First-principles data

compound	space group	functional	formation energy per atom [eV/atom]	expt.
triclinic Sn₃(P₂O₇)₂	P-1	r2SCAN+rVV10	-2.14	-
monoclinic WFe₂Ni₂	C2/m	r2SCAN	0.08	-
orthorhombic SrAuAl₂	Cmcm	r2SCAN	-0.53	-
trigonal CsTlCeBr₆	P-31c	r2SCAN+rVV10	-1.64	-
cubic Tl₂MnF₆	Fm-3m	r2SCAN+U	-2.40	-
monoclinic Rb₃AcBr₆	P2₁/c	r2SCAN+rVV10	-2.12	-
orthorhombic B₂O₃	P2₁2₁2₁	r2SCAN	-2.48	B2O3 (hexagonal, P3121): formation enthalpy = -1272 kJ/mol
Rb4InSbBr12	P4/mmm	r2SCAN+rVV10	-1.33	-
monoclinic Tl₃YbCl₆	P2₁/c	r2SCAN+rVV10	-1.71	-
rhombohedral Am₆VO₁₂	R-3	r2SCAN	-3.13	-
Ba2HgSb2	Cmc21	r2SCAN+rVV10	-1.02	-
cubic TiNiPtIn	F-43m	r2SCAN	-0.57	-
tetragonal FeCu₄Al₅	P4/mmm	r2SCAN	-0.22	-
monoclinic MgAgAl₄	C2/m	r2SCAN	0.03	-
orthorhombic V₆O₁₁	Cmcm	r2SCAN+U	-2.44	V6O11 (P-1): formation enthalpy = -2.4977 eV/atom (298 K)
hexagonal In₃Te	P6₃/mmc	r2SCAN+rVV10	-0.05	-
tetragonal MgFeRu₂C	P4/mmm	r2SCAN	0.01	-
rhombohedral La₈As₃PS₄	R-3m	r2SCAN+rVV10	-2.18	-
trigonal Cs₂SnAs₂Te₆	P-3	r2SCAN+rVV10	-0.45	-
orthorhombic BaIn₄Sn₂	Cmmm	r2SCAN	-0.27	-
monoclinic Pa₂H₄Te₃	C2/m	r2SCAN	-0.67	-
tetragonal BaIr₂BAs	I4mm	r2SCAN	-0.68	-
monoclinic Y₂ZnSi₂	C2/m	r2SCAN	-0.74	-
Li2PbBeO4	I-4	r2SCAN	-1.87	-
monoclinic Co₃Ni₂Rh₂	C2/m	r2SCAN	0.03	-
rhombohedral Zr₄C₂S	R-3m	r2SCAN	-1.16	-
monoclinic TlCu₃S₂	C2/m	r2SCAN	-0.29	formation enthalpy = -159 kJ/mol (298 K, EMF)
orthorhombic Sr₂CuSbP	Cmc2₁	r2SCAN+rVV10	-0.95	-
HoCuGe	P63mc	r2SCAN	-0.77	-
Ti4CoNi3	Pmma	r2SCAN	-0.34	-
monoclinic SnIr₂Se₅	P2/m	r2SCAN+rVV10	-0.46	-
tetragonal LaIr₄B₄	P4₂/n	r2SCAN	-0.64	-